Calculated properties

crystal & space group & case & functional & remark & result & lab value \\
\hline
Cd4S3Te & Cmmm & - & PBEsol & - & heat of formation -0.41 eV/atom & - \\
AgAsZn & P6₃mc & - & PBEsol & - & lowest zone-center optical phonon frequency (negative if imaginary) 28.53 cm-1 & - \\
As₂BIn₃Sb₂ & P3m1 & - & MGGAC & - & density of states N(E) averaged over approximately EF ± 0.2 eV 0.082 states/eV per atom & - \\
AuPt & Cmmm & - & PBEsol & - & density of states N(E) averaged over approximately EF ± 0.4 eV 0.635 states/eV per atom & - \\
AlCaPt₂Sn & P4/nmm & - & r2SCAN & - & heat of formation -0.93 eV/atom & - \\
Ge10SiC & Cm & - & PET-OMAD-S (machine-learned potential) & - & heat of formation 0.19 eV/atom & - \\
AuTi₄Tl₃ & P4/mmm & - & SevenNet-l3i5 (machine-learned potential) & doubtful: it relaxed to a cell whose proportions differ from the given one's by over 8%; without LO-TO splitting & highest phonon wavenumber at q = 0 (without LO–TO splitting) 182 cm-1 & - \\
CuInSnTe₄ & Imma & - & r2SCAN & - & heat of formation -0.22 eV/atom & - \\
C₃H₅N₃O₈ & Cmc2₁ & - & rVV10 & - & V/N 10.0 Å^3/atom & volume 10.48 Å³/atom (293 K, diffraction) \\
Mg₂O₈Sn₃ & C2/m & - & r2SCAN & - & VRH shear modulus G 55.41 GPa; aggregate Young's modulus Y (VRH) 145.3 GPa; Poisson's ratio from the Hill-averaged bulk and shear moduli 0.311; longitudinal wave velocity of the polycrystalline aggregate 6.079 km s⁻¹; isotropic aggregate VS 3.182 km s⁻¹ & - \\
Br₄MnRb₂ & I4/mmm & - & r2SCAN+rVV10 & not the ground state & heat of formation -1.87 eV/atom & - \\
CrAu3 & I4/mmm & - & PBEsol+DMFT & - & largest lasting magnetic moment of any d shell in the paramagnetic regime 4.385 Bohr magnetons; largest instantaneous d-shell magnetic moment 4.461 Bohr magnetons & - \\
CoNi5Cu4 & P4/mmm & -1.6% uniaxial strain along [100] & PBEsol & - & magnetic moment 0.29 Bohr magnetons per atom & - \\
CoPd₂Si₄Ti₂ & P3̄m1 & - & v2-sregTM & - & calculated band-gap energy 0.00 eV & - \\
Cd₂Sb₂Zn & P3m1 & - & PET-MAD-S 1.6 (machine-learned potential) & - & B0 46 GPa & - \\
C8H18N2Se4 & C2/m & - & r2SCAN+D3(BJ) & - & first-shell ⟨d⟩ at the Se site 1.830 angstrom & - \\
Ni₄S & I4̄2m & using the Pd₄S cell parameters & mBEEF & - & density of states N(E) averaged over approximately EF ± 0.4 eV 0.919 states/eV per atom; spin polarisation in the vicinity of the Fermi level -81.93 %; highest spin magnetic moment among all atomic sites 0.588 Bohr magnetons & - \\
CrCo2PdN & P4/mmm & +1.6% uniaxial strain along [001] & PBEsol & - & density of states N(E) averaged over approximately EF ± 0.2 eV 1.163 states/eV per atom; spin polarisation in the vicinity of the Fermi level 6.31 %; highest spin magnetic moment among all atomic sites 1.796 Bohr magnetons & - \\
Al5AsSb4 & I-4 & - & HSE12 & - & calculated smallest valence-to-conduction band gap at the same k-point 2.476 eV & - \\
C₄H₅N₃O₅ & P1̄ & under 1 GPa pressure & LDA & doubtful & hole eff. mass (directional harmonic avg.) 3.207 m_0 & - \\
Sr3LaTa2Fe2O12 & P1 & spins alternating (001) planes & r2SCAN & - & density of states N(E) averaged over approximately EF ± 0.4 eV 0.142 states/eV per atom; highest spin magnetic moment among all atomic sites 3.833 Bohr magnetons; energy difference E − E(FM start) -1.57 meV per Fe atom & - \\
ordered Fe₅Al₀.₅Ga₂.₅ & Immm & - & r2SCAN & doubtful: it relaxed to a cell whose proportions differ from the given one's by over 8% & V/N 12.6 Å^3/atom & - \\
Mo₃V₂ & P4/mmm & - & SevenNet-l3i5 (machine-learned potential) & - & c44 37.23 GPa; Poisson's ratio from the Hill-averaged bulk and shear moduli 0.416; longitudinal wave velocity of the polycrystalline aggregate 5.978 km s⁻¹; isotropic aggregate VS 2.262 km s⁻¹; Debye temperature derived from elastic moduli 310.7 K & - \\
CHgN₂ & P2₁/c & - & r2SCAN+rVV10 & - & calculated band-gap energy 2.09 eV & - \\
NbSbTi₂ & Ama2 & - & r2SCAN & - & heat of formation -0.41 eV/atom & - \\
Mo₂S₈Ti & C2/m & - & GFN1-xTB (tight binding) & - & density of states N(E) averaged over approximately EF ± 0.4 eV 0.756 states/eV per atom & - \\
CoF₃Rb & P4/mmm & - & optB86b-vdW & - & magnetic moment 0.00 Bohr magnetons per atom & - \\
CrMo₃ & Fm3̄m & under 5 GPa pressure & PBEsol & doubtful & average Fermi velocity 3.694 10⁵ m/s & - \\
AuCu₄Gd & F4̄3m & - & HSE06 & doubtful & calculated band-gap energy 0.00 eV & - \\
CuSbSr & P4/nmm & - & r2SCAN & doubtful: differences from other cells or methods may come from unequal k-meshes, smearings or other settings & lowest zone-center optical phonon frequency (negative if imaginary) -34.44 cm-1 & - \\
RuSe₃Sr & Pnma & - & r2SCAN & - & Debye temperature derived from elastic moduli 216.0 K & - \\
La4Zn4Al3In & Pm & - & r2SCAN & - & V/N 23.7 Å^3/atom & - \\